Computed values

[r2SCAN+D4] N2TeS2Cl2 [C2/c]: volume = 23.0 Å³ per atom
[r2SCAN+U+rVV10] Cr2B2O5 [P-1, No. 2]: volume = 10.7 Å³ per atom
[DFT-r2SCAN] potassium tetraperoxotantalate(V) [I-42m, No. 121]: volume = 15.0 Å³ per atom
[DFT-r2SCAN] Li3P2O2N3 [Cmc21, No. 36]: volume = 9.5 Å³ per atom
[DFT-PBE] EuCuBeSi2 [I-4m2, No. 119]: volume = 15.9 Å³ per atom
[DFT-r2SCAN] GdTa4Os5 [P2/m]: volume = 16.8 Å³ per atom
[DFT-r2SCAN] t-sodium tetrathioantimonate: volume = 23.3 Å³ per atom [lab value: volume = 23.39 Å³/atom (diffraction)]
[DFT-PBEsol] HfSiO4 [I41/amd]: volume = 10.8 Å³ per atom [lab value: volume = 10.73 Å³/atom (diffraction)]
[DFT-PBE] Tm3Pt4Ge4 [Immm, No. 71]: volume = 18.5 Å³ per atom
[r2SCAN+D4] AsCl6 [C2/m, No. 12]: volume = 29.5 Å³ per atom
[DFT-r2SCAN] MgNiH2 [P4/mmm]: volume = 8.4 Å³ per atom
[DFT-PBE] sodium yttrium chloride [R-3, No. 148]: volume = 28.1 Å³ per atom [lab value: Na3YCl6 (P21/c): volume = 25.23 Å³/atom (293 K, diffraction)]
[DFT-r2SCAN] CaH(BH4) [Pmn21, No. 31]: volume = 9.3 Å³ per atom
[DFT-r2SCAN] Zr2TcCo [Fm-3m, No. 225]: volume = 17.1 Å³ per atom
[DFT-PBE] LaNiB [P213, No. 198]: volume = 16.2 Å³ per atom
[DFT-r2SCAN] Mn5Ge3 [P63/mcm, No. 193]: volume = 14.0 Å³ per atom
[DFT-r2SCAN] CeMnSi2 [Cmcm, No. 63]: volume = 18.7 Å³ per atom [lab value: volume = 18.06 Å³/atom (diffraction)]
[DFT-r2SCAN] ZrTiSi [I4/mmm, No. 139]: volume = 17.7 Å³ per atom
[DFT-PBE] TaFeSi [Pnma, No. 62]: volume = 13.4 Å³ per atom
[DFT-r2SCAN] Li2Mn4CdP4 [P222, No. 16]: volume = 18.2 Å³ per atom
[DFT-r2SCAN] Li3Ni2Si2 [R-3m]: volume = 11.8 Å³ per atom
[DFT-r2SCAN] CaMn2Al2 [I4/mmm, No. 139]: volume = 20.1 Å³ per atom
[DFT-PBE] LiSmO2 [Pnma]: volume = 13.6 Å³ per atom
[r2SCAN+rVV10] CsHg4Cl5 [Cm, No. 8]: volume = 31.2 Å³ per atom
[DFT-HSE06] MgZnSb [P-3m1]: volume = 26.7 Å³ per atom
[r2SCAN+U] LiNi2SbO6 [R3, No. 146]: volume = 10.0 Å³ per atom
[DFT-r2SCAN] Na2FeAuAs2 [P-4m2, No. 115]: volume = 20.3 Å³ per atom
[DFT-r2SCAN] Hf2ZrS [R3m]: volume = 20.5 Å³ per atom
[r2SCAN+rVV10] ordered Sr2NI0.5Br0.5 [R-3m, No. 166]: volume = 25.4 Å³ per atom
[DFT-r2SCAN] RbNa2P [Fm-3m]: volume = 24.7 Å³ per atom
[DFT-r2SCAN] Pd2ZrF8 [I422, No. 97], spin-paired calculation: volume = 13.6 Å³ per atom
[DFT-HSE06] Mg3GaN3 [R3m, No. 160]: volume = 12.1 Å³ per atom